DFT results

HfO8TiW2 (space group Cmmm, orthorhombic), -0.5% uniaxial strain parallel to [001]
functional: GGA-PBEsol
volume: 11.2 Å³/atom

B2 W0.5Mo0.5
functional: GGA-PBE
volume: 15.9 Å³/atom

HgMg3S3Se (space group P3m1, trigonal)
functional: GGA-PBE
volume: 24.9 Å³/atom

As2CCa2Sc2 (space group P-6m2, hexagonal)
functional: r²SCAN
volume: 23.3 Å³/atom

AsB3N2 (space group P-6m2, hexagonal)
functional: rev-vdW-DF2
volume: 11.2 Å³/atom

AlInPSb (space group Pmm2, orthorhombic)
functional: GGA-PBEsol
volume: 27.0 Å³/atom

CaO8PbW2 (space group I-4, tetragonal), under an applied pressure of 15 GPa
functional: GGA-PBE
volume: 12.5 Å³/atom

RbFeF4 (space group P4/mmm), +1% biaxial strain in the (001) plane
functional: GGA-PBEsol
volume: 16.4 Å³/atom
lab value: unstrained RbFeF4 (Pbcm): volume = 15.10 Å³/atom (diffraction)

KLuS2 (space group R-3m, rhombohedral), +3% (10-10) biaxial strain
functional: PBEsol+D3(BJ)
volume: 23.9 Å³/atom
lab value: unstrained KLuS2 (R-3m): volume = 24.61 Å³/atom (301 K, diffraction)

VOCl3 (space group P42/mnm), at 1.5 GPa
functional: PET-MAD-S 1.6+D3(BJ) (machine-learned potential)
volume: 19.0 Å³/atom

LaLuO3 (space group P3m1, trigonal)
functional: TPSS
volume: 14.5 Å³/atom

BaCu (space group P63/mmc), +1.2% biaxial strain in the (11-20) plane
functional: GGA-PBE
volume: 37.1 Å³/atom